Lu2Si2O7 (P41212): calculated and measured properties

### Lattice constant a
| source | value | notes |
|---|---|---|
| HSE06 | 6.571 Å | calculated |
| lab | 6.562 Å | 293 K, diffraction |

### Lattice constant c
| source | value | notes |
|---|---|---|
| HSE06 | 11.98 Å | calculated |
| lab | 11.954 Å | 293 K, diffraction |

### Volume
| source | value | notes |
|---|---|---|
| r2SCAN | 11.67 Å³/atom | calculated |
| HSE06 | 11.75 Å³/atom | calculated |
| lab | 11.70 Å³/atom | 293 K, diffraction |